First-principles data

| Compound | Space group | System | Method | Remark | Result | expt. |
|---|---|---|---|---|---|---|
| SrRhGe$_3$ | I4mm | neutral germanium antisite on the rhodium site (GeRh), relative to the pure elements, supercell of 25 atoms | DFT-HSE06 | doubtful: it includes the strain energy of another functional's geometry | defect formation enthalpy ΔH$_f$ 2.09 eV | - |
| NiV$_2$S$_4$(001) slab | C2/m | 10.4 Å thick layer | HSEsol | - | theoretical energy gap 0.00 eV | - |
| ordered Mg$_{0.25}$Zn$_{0.75}$S$_{0.5}$Se$_{0.5}$ | P3m1 | neutral selenium antisite on the sulfur site (SeS) (site 2 of 4), relative to the pure elements, supercell of 64 atoms | DFT-PBEsol | - | defect formation enthalpy ΔH$_f$ 0.26 eV | - |
| OsO$_2$Cl$_2$ | - | neutral osmium antisite on the chlorine site (OsCl) in a sheet, calculated in a cell of 20 atoms | DFT-r2SCAN | doubtful | work function φ 6.56 eV | - |
| Nb3WMo2Co7 | R3m | Ag substituting for Mo (8-fold site), 1 in 8 | DFT-PBEsol | - | spin polarization near the Fermi level -1.68 %; highest spin moment of any atom 0.394 μB | - |
| Ag$_2$In(010) slab | Pnma | 6.3 Å thick layer | DFT-HSE06 | doubtful | DOS within ~0.2 eV of E$_F$ 0.284 states/eV per atom | - |
| Ir$_3$Rh$_2$ | I4/mmm | - | DFT-HSE06 | doubtful: it includes the strain energy of another functional's geometry | ΔH$_f$ -0.01 eV/atom | - |
| Hf$_4$CuZn$_3$ | P4/mmm | neutral hafnium antisite on the zinc site (HfZn) (site 2 of 2), relative to the pure elements, supercell of 32 atoms | DFT-PBEsol | - | defect formation enthalpy ΔH$_f$ 1.16 eV | - |
| Sn2Si7C3 | Cm | - | vdW-DF2 | - | DOS within ~0.4 eV of E$_F$ 0.156 states/eV per atom | - |
| MnPdPtO6 | P312 | - | B3PW91 | - | highest spin moment of any atom 2.994 μB | - |
| LiAgUF$_8$ | I$\bar{4}$m2 | - | DFT-r2SCAN | doubtful | electron effective mass m* 7.15 m_0 | - |
| MgPb$_6$S$_7$ | P$\bar{1}$ | - | DFT-HSE06 | - | theoretical largest spacing between adjacent energy levels near the Fermi level 1.258 eV; theoretical energy gap between occupied and unoccupied states 1.258 eV | - |
| tetradymite Bi$_2$Te$_2$S | - | antimony incorporated on the tellurium sublattice (SbTe), 1 in every 14 substituted | r2SCAN+D3(BJ) | - | unit-cell parameter a 4.253 angstrom; c-axis lattice parameter 30.13 angstrom; mean dopant-site bond length (CN = 3) 2.979 angstrom; relative change in mean atomic volume -1.201 % | - |
| BaGe$_7$P$_{12}$ | R$\bar{3}$ | lead incorporated on the phosphorus sublattice (PbP) (site 1 of 2), 1 in every 24 substituted | DFT-r2SCAN | - | energy of substitution 1.36 eV | - |
| Dion–Jacobson layered perovskite CsBiNb₂O₇ | - | N_O (site 4 of 4), on 1 of 28 sublattice sites | LC-ωPBE | doubtful | theoretical largest spacing between adjacent energy levels near the Fermi level 7.346 eV | - |
| CuGeAsSe(11$\bar{2}$0) slab | R3m | 7.9 Å thick layer | DFT (LDA) | doubtful: it includes the strain energy of another functional's geometry | surface energy γ 0.69 J m-2 | - |
| PdHg(001) slab | P2$_1$3 | 5.2 Å thick layer | DFT-r2SCAN | - | surface energy γ 0.75 J m-2 | - |
| scheelite HfGeO$_4$ | - | arsenic incorporated on the germanium sublattice (AsGe), x_As = 12.5% | SCAN+rVV10 | - | net spin magnetic moment per cell 0.999 μB; highest spin moment of any atom 0.239 μB | - |
| CaPd$_2$InGa | P4/nmm | - | PET-OMat-S (machine-learned potential) | - | Hill-averaged shear modulus G$_H$ 17.08 GPa; Hill-averaged Young's modulus 47.63 GPa; elastic stiffness coefficient c$_{11}$ 90.39 GPa; elastic stiffness coefficient c$_{12}$ 55.57 GPa; elastic stiffness coefficient c$_{13}$ 72.76 GPa; elastic stiffness coefficient c$_{33}$ 111.7 GPa | - |
| ScNbO$_4$ | C2/c | - | vdW-DF2 | doubtful | directionally averaged hole effective mass (harmonic mean) 2.432 m_0 | - |
| YPt$_2$Al | R$\bar{3}$m | - | DFT-HSE06 | doubtful: it includes the strain energy of another functional's geometry | ΔH$_f$ -1.27 eV/atom | - |
| Cu2SnBr6 | - | neutral Sn-on-Cu antisite in a sheet, 36-atom cell, from the pure elements | DFT-HSE06 | doubtful: it includes the strain energy of another functional's geometry | defect formation enthalpy ΔH$_f$ 0.31 eV | - |
| TiO$_2$-II(110) slab | - | 7.0 Å thick layer | r2SCAN+rVV10 | - | VBM depth below vacuum 7.84 eV | TiO2 (P42/mnm): ionisation energy = 8 eV ((110) face) |
| La4PtSeS2 | P2/m | I substituting for Se, 1 in 4 | mBEEF | doubtful: it includes the strain energy of another functional's geometry | energy of substitution 2.06 eV | - |